formula	symmetry	case	theory	remark	volume [Å³/atom]	observed
monoclinic PtNiSi2	Pm	-	SevenNet-l3i5 (machine-learned potential)	-	13.7	-
SrBi2TiO6	R3	at 12 GPa	r2SCAN	-	13.3	-
tetragonal Sr4ZnCdGe4O2S12	P-4	-	r2SCAN	-	23.7	-
rhombohedral InB4N2As3	R3m	-	rev-vdW-DF2	-	12.7	-
orthorhombic ZnGeAs2	Pmm2	-	PET-OMAD-S (machine-learned potential)	-	22.5	ZnGeAs2 (I-42d): volume 22.40 Å³/atom (diffraction)
tetragonal CrRhPtPd	P4mm	under biaxial strain of +3% in the (100) plane	PBEsol	-	14.3	-
rhombohedral Ge2SiC	R-3m	at p = 2 GPa	GFN1-xTB (tight binding)	-	18.5	-
cubic La3Cu4Si4	I-43m	-	r2SCAN	doubtful: this method may have relaxed the cell to another structure than the given one	19.5	-
tetragonal KGaSnS4	I-4	-	r2SCAN	-	28.4	-
AuGaClBr3	P1	-	PET-OMAD-S (machine-learned potential)	-	34.2	-
hexagonal YbPdAs	P-62m	at p = 2 GPa	r2SCAN	doubtful: the pseudopotential, basis or grid may have caused an error	18.5	-
monoclinic Ag2HgSnSTe3	Cm	-	PBEsol	-	30.3	-
trigonal Ta5NbC3	P31m	-	optB86b-vdW	-	13.9	-
tetragonal Eu3Mg4Y	P4/mmm	-	r2SCAN	-	31.3	-
orthorhombic C4H10N2O4	P212121	-	MACE-MPA-0+D3(BJ) (machine-learned potential)	-	8.2	volume 8.11 Å³/atom (diffraction)
monoclinic Bi2GaS4I	C2/m	-	PBEsol	-	25.9	-